Calculated properties

* MgZnSnO4 (magnesium zinc tin oxide) (Imma, orthorhombic): DFT (r2SCAN) atomic volume 11 Å3/atom
* Hf2Pb2B (hafnium lead boride) (R-3m, rhombohedral): DFT (r2SCAN) atomic volume 21 Å3/atom
* Sc4Hf3O12 (scandium hafnium oxide) (R-3, rhombohedral): hybrid DFT (HSE06) atomic volume 12 Å3/atom
* Zr6Cu3P8 (zirconium copper phosphide) (Pm, monoclinic): DFT (r2SCAN) atomic volume 18 Å3/atom
* ordered WSe1.5S0.5 (Cm, monoclinic): DFT (r2SCAN) atomic volume 21 Å3/atom
* Pb3S2F2 (I213, cubic): DFT (r2SCAN) atomic volume 27 Å3/atom
* LiHfSnP3 (lithium hafnium tin phosphide) (P-3m1, trigonal): r2SCAN+rVV10 atomic volume 21 Å3/atom
* 2H-SiC: r2SCANh atomic volume 10 Å3/atom [measured: volume = 10.34 Å³/atom (diffraction)]
* Zn3O2F2 (F-43m, cubic): hybrid DFT (HSE06) atomic volume 12 Å3/atom
* MgSiP2 (P41212): DFT (r2SCAN) atomic volume 22 Å3/atom [measured: MgSiP2 (I-42d): volume = 20.65 Å³/atom (diffraction)]
* Sn(PO4)(OH)·H2O (P-1, triclinic): DFT (r2SCAN) atomic volume 11 Å3/atom
* NaNd3Al2O8 (sodium neodymium aluminum oxide) (Amm2, orthorhombic): DFT (r2SCAN) atomic volume 12 Å3/atom
* Ti7In2B12 (titanium indium boride) (R-3m, rhombohedral): DFT (r2SCAN) atomic volume 10 Å3/atom
* Zn2GaO2(BO3) (Pbam): DFT (r2SCAN) atomic volume 10 Å3/atom
* Ba2Cu2Te (barium copper telluride) (R-3m, rhombohedral): DFT-PBEsol atomic volume 30 Å3/atom
* AcO (P-3m1): r2SCAN+rVV10 atomic volume 26 Å3/atom
* Mg8WO4(SO4)7 (Cm, monoclinic): r2SCAN0 atomic volume 11 Å3/atom
* Sc2Si (scandium silicide) (I4/mcm, tetragonal): DFT (r2SCAN) atomic volume 20 Å3/atom
* CdHfO3 (cadmium hafnium oxide) (R-3, rhombohedral): hybrid DFT (HSE06) atomic volume 13 Å3/atom
* Pd33Se4 (palladium selenide) (Cmmm, orthorhombic): r2SCAN+rVV10 atomic volume 16 Å3/atom
* LaNdO3 (P3m1): hybrid DFT (HSE06) atomic volume 16 Å3/atom
* BaSrTeSe (R3m): HSE06+D3 atomic volume 35 Å3/atom
* Yb3Al2Si3O12 (Ia-3d): DFT (r2SCAN) atomic volume 11 Å3/atom
* BaLaGaHfO6 (R3, rhombohedral): DFT (r2SCAN) atomic volume 13 Å3/atom